Simulation summary

With PBE, we obtain for cubic SrTiO$_{3}$ a bulk modulus of 169 GPa. As measured, SrTiO3 (Pm-3m) has a bulk modulus of 172 GPa.
Calculations on Mg3InGaO6 (space group R3m) (-4.5% uniaxial strain along [0001]) with MACE-MPA-0 (machine-learned potential) yield a volume of 12.0 Å³/atom.
Calculations on Mg$_{4}$AlNbO$_{8}$ (space group I-4) with r²SCAN yield a mean electron effective mass of 5.14 m_e.
With PBEsol, we obtain for HgZnTe2 (space group P-4m2) a formation energy of -0.26 eV/atom.
Calculations on NaCuHBr$_{2}$ (space group Pmmm) (at a pressure of 5 GPa) with PET-OMat-S (machine-learned potential) yield a volume of 17.1 Å³/atom.
With PW91, we obtain for TiSeTe (space group P6$_{3}$mc) (same cell size and shape as MoSeTe) a density of states within about 0.2 eV of the Fermi level of 0.854 states/eV per atom.
With RPBE, we obtain for Mg$_{3}$ZnO$_{4}$ (space group C2/m) (C2/m site ordering, fraction of unlike pairs = 42%) a volume of 10.2 Å³/atom.
Calculations on Ag (space group Im-3m) with r²SCAN yield a mean Fermi velocity of 14.35 10⁵ m/s, an elastic constant C11 of 93.65 GPa, an elastic constant C12 of 102.9 GPa and an elastic constant C44 of 55.21 GPa.
Calculations on Ni7Sn4 (space group P-6m2) with PBE yield a volume of 14.9 Å³/atom.
Calculations on NbAs (space group I4$_{1}$md) ((100)-plane biaxial strain: +3%) with PW91 yield a theoretical band gap of 0.00 eV. Measurements on unstrained NbAs (I41md) find a band gap of 0 eV (a metal, no gap).
With PBE, we obtain for MgZn3Se4 (space group P3m1) (+3% biaxial strain in the (0001) plane) a lattice constant a of 4.213 Å, a lattice constant c of 13.18 Å, a density of 4.394 g/cm³, a mean distance to the nearest neighbour of 2.506 Å, a shortest distance from Se to its first shell of neighbours of 2.483 Å and a longest distance from Se to its first shell of neighbours of 2.604 Å.
With HSE06, we obtain for rock-salt ScN (space group Fm-3m) (remark: doubtful: the step to a band edge, which was taken from another method's bands, may not hold here) a theoretical band gap of 0.94 eV. Experiment gives it a band gap of 0.9 eV.
With LDA, we obtain for Mg$_{2}$SSe (space group P-4m2) (under uniaxial strain of -0.8% in the [001] direction) an energy relative to the unstrained cell of 0.120 meV/atom and a uniaxial stress, positive in tension of -0.198 GPa.
Calculations on ZrC (space group Fm-3m) (same cell size and shape as TaC) with PBEsol yield a density of states within about 0.2 eV of the Fermi level of 0.137 states/eV per atom, a shear modulus (Hill average) of 229.9 GPa, a Young's modulus (Hill average) of 581.7 GPa, an elastic constant C11 of 876.0 GPa, an elastic constant C12 of 181.6 GPa and an elastic constant C44 of 173.4 GPa. When unstrained ZrC (cubic, Fm-3m) is measured, the shear modulus is 170 GPa (293 K, polycrystal average from single-crystal data) and the Young's modulus is 410 GPa.
With SevenNet-l3i5 (machine-learned potential), we obtain for Sc$_{2}$TaNbO$_{8}$ (space group C2) a lowest optical phonon at the zone centre (negative if imaginary) of 98.16 cm⁻¹.
With Buckingham (force field), we obtain for rutile (TiO$_{2}$) (at a pressure of 4.5 GPa) an enthalpy relative to the Fd-3m structure of -920.3 meV/atom.
With PBE, we obtain for Nb$_{3}$MoCo$_{12}$ (space group P4/mmm) (biaxially strained by +2% in the (001) plane, cell otherwise fixed) a mean distance to the nearest neighbour of 2.566 Å, a shortest distance from Mo to its first shell of neighbours of 2.550 Å and a longest distance from Mo to its first shell of neighbours of 2.573 Å.
With r²SCAN, we obtain for a two-dimensional structure of ZrNCl an ionization energy of 6.72 eV.
Calculations on GeSi2N4 (space group Imma) with PBE yield a volume of 9.0 Å³/atom.
Calculations on VNbO$_{4}$ (space group Cmmm) (alternating spin-up and spin-down (001) planes) with r²SCAN (remark: doubtful: it includes the strain energy of another functional's geometry) yield an energy relative to the ferromagnetic start of 82.35 meV per V atom.
Calculations on ZrCl4 (space group P2/c) with HSE03 yield a theoretical smallest direct gap of 4.613 eV.
With GFN1-xTB (tight binding), we obtain for willemite-II Si$_{3}$N$_{4}$ (space group I-43d) ((111)-plane biaxial strain: -2.4%) a theoretical band gap of 4.58 eV. As measured, unstrained Si3N4 (amorphous) has a band gap of 5.0 eV (298 K).
With GW (G0W0 from PBE), we obtain for Ga$_{3}$AlN$_{4}$ (space group Pm) (under uniaxial strain of +2.4% in the [010] direction) a theoretical band gap of 3.54 eV. Measurements on Al0.25Ga0.75N (alloy) find an optical gap of 4.2 eV (film, nanostructure, 10 K, approximate absorption edge, waveguide layer in GaN quantum dot heterostructure, photoluminescence excitation).
With LDA, we obtain for In2PSb (space group P3m1) (+1% biaxial strain in the (0001) plane, other dimensions held) a mean distance to the nearest neighbour of 2.615 Å, a shortest distance from Sb to its first shell of neighbours of 2.745 Å and a longest distance from Sb to its first shell of neighbours of 2.810 Å.